DFT results

orthorhombic perovskite PbBaO3, ε_biax = +2.4% in the (001) plane by GGA-PBEsol → calculated Eg 0.17 eV
Mo3WSi8 (space group Immm) by GGA-PBEsol → calculated Eg 0.00 eV
monoclinic ordered Ge1.5Si1.5N4 (space group C2), shear strain of +3% between the [010] and [001] directions by GGA-PBE → calculated Eg 3.12 eV
trigonal ordered Cd0.5Hg0.5Te (space group P3m1), ε_biax = +2% in the (0001) plane by GGA-PBE → calculated Eg 0.00 eV
GeSi7 (space group P-43m) by r2SCAN meta-GGA → calculated Eg 0.59 eV
beta-Si3N4 (space group P6_3/m), +2.4% biaxial strain in (0001), no Poisson relaxation by GFN1-xTB (tight binding) → calculated Eg 4.37 eV [lab value: unstrained Si3N4 (amorphous): band gap = 5.0 eV (stoichiometric)]
BaSrTiNbO6 (space group F-43m) by GGA-PBE → calculated Eg 0.00 eV
tetragonal ordered Ga0.6Al0.4N (space group I-4m2) by DFT-LDA → calculated Eg 2.59 eV [lab value: Ga0.6Al0.4N (alloy, wurtzite, P63mc): band gap = 4.22 eV (film, 295 K, optical transmission)]
2H-GaCuO2 (space group P6_3/mmc) by GW (G0W0 from PBE) → calculated Eg 2.31 eV [lab value: GaCuO2 (phase not stated): optical gap = 3.6 eV (direct absorption edge, at F and L points)]
tetragonal ordered Ba0.5Ca0.5NbO3 (space group P4/mmm), using the SrCaNb2O6 cell parameters by r2SCAN meta-GGA → calculated Eg 0.00 eV
La3ScO6 (space group Cm) by DFT-LDA → calculated Eg 3.49 eV
CdIn2Se4 (space group P-42m), +4.5% shear strain between [110] and [001] by HSE06@PBE → calculated Eg 1.58 eV [lab value: unstrained CdIn2Se4 (P-42m): band gap = 1.55 eV (photocurrent spectral response in a photoelectrochemical cell)]